Computed values

| crystal | space group | case | functional | result | experiment |
|---|---|---|---|---|---|
| TiRuO4 | Cmmm | - | GGA-PBE | a 6.547 Å; unit-cell edge length b 6.662 Å; cell length c 2.968 Å; calculated density 5.463 g/cm3; average nearest-neighbour interatomic distance 1.972 Å; shortest O–neighbor distance in the first coordination shell 1.955 Å | - |
| W3MoS8 | P-6m2, no. 187 | - | PBE+D3(BJ) | a 3.152 Å; cell length c 24.23 Å; calculated density 7.199 g/cm3; average nearest-neighbour interatomic distance 2.405 Å; shortest Mo–neighbor distance in the first coordination shell 2.399 Å; longest Mo bond length in the first coordination shell 2.399 Å | - |
| Sc6GaN7 | Immm | +1% biaxial strain in the (100) plane | GGA-PBEsol | a 3.128 Å; unit-cell edge length b 4.511 Å; cell length c 22.11 Å; calculated density 4.658 g/cm3; average nearest-neighbour interatomic distance 2.212 Å; shortest N–neighbor distance in the first coordination shell 2.177 Å | - |
| Li2ZrWO6 | R3, no. 146 | -3% (0001) biaxial strain | GGA-PBE | a 5.066 Å; cell length c 14.31 Å; calculated density 6.028 g/cm3; average nearest-neighbour interatomic distance 1.932 Å; shortest Li–neighbor distance in the first coordination shell 1.954 Å; longest Li bond length in the first coordination shell 2.265 Å | - |
| Al4HfZrC5 | R3m, no. 160 | - | GGA-PBEsol | a 3.321 Å; cell length c 40.75 Å; calculated density 5.602 g/cm3; average nearest-neighbour interatomic distance 2.080 Å; shortest Hf–neighbor distance in the first coordination shell 2.320 Å; longest Hf bond length in the first coordination shell 2.350 Å | - |
| HfZrSe4 | C2/m, no. 12 | under uniaxial strain of -3% in the [100] direction | PBE+D3(BJ) | a 13.31 Å; unit-cell edge length b 3.747 Å; cell length c 6.428 Å; calculated density 6.789 g/cm3; average nearest-neighbour interatomic distance 2.666 Å; shortest Se–neighbor distance in the first coordination shell 2.661 Å | - |
| beta-bismuth(I) iodide | - | under uniaxial strain of +2% in the [100] direction | PBE+D3(BJ) | a 14.76 Å; unit-cell edge length b 4.352 Å; cell length c 10.55 Å; calculated density 6.986 g/cm3; average nearest-neighbour interatomic distance 3.089 Å; shortest Bi–neighbor distance in the first coordination shell 3.037 Å | BiI (C2/m): a = 14.251, b = 4.43, c = 19.976 Å (single crystal, 300 K, single-crystal X-ray diffraction, on the paper's own axes) |
| HfZr2TiSi4 | Pm, no. 6 | +1.6% (100) biaxial strain | GGA-PBEsol | a 5.153 Å; unit-cell edge length b 3.795 Å; cell length c 6.920 Å; calculated density 6.396 g/cm3; average nearest-neighbour interatomic distance 2.571 Å; shortest Zr–neighbor distance in the first coordination shell 2.685 Å | - |